Computed values

the (11-20) GeHfO3 surface (space group R3m, no. 160) (11.5 Å film) was studied in r²SCAN, where its theoretical smallest direct gap equals 3.289 eV.

Within HSE06, the (010) surface of BaC2 (space group C2/c) (7.1 Å film) (remark: doubtful: the cells may differ in a second way, such as a distortion that only some of them made, so their differences needn't come from the stated change) is found to have a theoretical smallest direct gap of 3.223 eV.

Within HSE06, the (100) CdIn2GeAs4 surface (space group I-42m, no. 121) (9.0 Å film) is found to have a theoretical smallest direct gap of 0.947 eV.

Within HLE16, a sheet of AlPSiS (space group P3m1) (2 layers) is found to have a theoretical smallest direct gap of 2.084 eV.

The (100) surface of BeHgZnS3 (space group Imm2) (7.4 Å film) was studied in HSE06, where its theoretical smallest direct gap equals 2.285 eV.

The (010) surface of Sr2HfBiO6 (space group P21/c) (11.9 Å film) was studied in HSE12+SOC, where its theoretical smallest direct gap equals 3.272 eV.

Within HSE06, AgBiF4 (space group I41md, no. 109) is found to have a theoretical smallest direct gap of 4.850 eV.

The (010) surface of In4NP2As (space group Cm) (8.0 Å film) was studied in r2SCAN+rVV10, where its theoretical smallest direct gap equals 1.103 eV.

As measured, bulk Rb2ZrCl4Br2 (alloy, Fm-3m) has an optical gap of 3.78 eV (optical band gap). Within HSEsol, the (010) surface of Rb2ZrCl4Br2 (space group C2/m) (7.2 Å film) is found to have a theoretical smallest direct gap of 4.575 eV.

Within BEEF-vdW, the (010) HgZn2S3 surface (space group Fdd2, no. 43) (5.9 Å film) is found to have a theoretical smallest direct gap of 1.833 eV.

Experimentally, bulk In2S3 (β, I41/amd) has a smallest direct gap of 2.03 eV (300 K, optical). The (11-20) surface of In2S3 (space group R-3c) (9.9 Å film) was studied in HSE12s, where its theoretical smallest direct gap equals 1.555 eV.

Ti2N2O (space group Cmc21) was studied in N12-SX, where its theoretical smallest direct gap equals 3.377 eV.